According to HSE06, a thin (001)-oriented layer of HfNb<sub>6</sub>Mo<sub>2</sub> (~9 Å thick, indexed on the ordered crystal's axes, outermost Nb replaced by Ta) has a workfunction of 3.71 eV.

At the PBEsol level, WIr in Cmmm shows a V/N of 14.9 Å3/atom. In experiments on WIr (Pmma), the volume is 14.78 Å³/atom (diffraction).

According to r2SCAN, a substitutional Ge impurity at the C site (Ge<sub>C</sub>) (site 2 of 3) in NbSi<sub>4</sub>C<sub>5</sub> in I-4m2 (1-in-25 replacement) has an electronic DOS in a window of about ±0.4 eV centered on the Fermi energy of 0.284 states/eV per atom.

According to PBEsol, Pt4Pd4Zn in I4/mmm (remark: without LO-TO splitting) has an ω<sub>max</sub>(Γ) of 197 1/cm.

According to MACE-MPA-0 (machine-learned potential), Ca2SnS2O2 in Pbam has a Θ<sub>D</sub> (elastic) of 342.7 K.

At the LDA level, a substitutional Mn impurity at the Ni site (Mn<sub>Ni</sub>) in MgNi<sub>2</sub>P<sub>2</sub> in I4/mmm (1-in-10 replacement) shows an electronic DOS in a window of about ±0.4 eV centered on the Fermi energy of 0.457 states/eV per atom.

According to HSE06, the TaNb<sub>2</sub>Ge<sub>6</sub> (001) surface in C222 (film thickness 13.5 Å) has an electronic DOS in a window of about ±0.2 eV centered on the Fermi energy of 0.532 states/eV per atom.

According to LDA, a neutral Mo vacancy (V<sub>Mo</sub>) in Ti<sub>2</sub>MoSi<sub>2</sub> in P4/mbm (40-atom supercell, elemental reference states) (remark: doubtful: it includes the strain energy of another functional's geometry) has a formation enthalpy of 3.11 eV.

According to r2SCAN+SOC, a substitutional As impurity at the Te site (As<sub>Te</sub>) in Cu<sub>2</sub>CdGeSe<sub>2</sub>Te<sub>2</sub> in Fmm2 (1-in-8 replacement) has an electronic DOS in a window of about ±0.4 eV centered on the Fermi energy of 0.268 states/eV per atom.

At the LDA level, the TiNi<sub>6</sub>Ge<sub>6</sub> (10-11) surface in P6/mmm (film thickness 11.3 Å) shows an electronic DOS in a window of about ±0.2 eV centered on the Fermi energy of 0.801 states/eV per atom and a max. atomic spin moment m<sub>s</sub> of 0.000 μB.

At the r2SCAN level, a neutral Al vacancy (V<sub>Al</sub>) (12-fold site) in Ti<sub>6</sub>Ni<sub>7</sub>Al<sub>16</sub> in Fm-3m (29-atom simulation cell) shows a mean outward displacement of first-shell atoms from the defect site of -0.039 Å and a largest displacement of a host atom of 0.112 Å.

At the PBEsol level, Ni substituting for As (site 1 of 3) in Mo4As3P in Pm (1 in 12) shows an electronic DOS in a window of about ±0.4 eV centered on the Fermi energy of 0.616 states/eV per atom.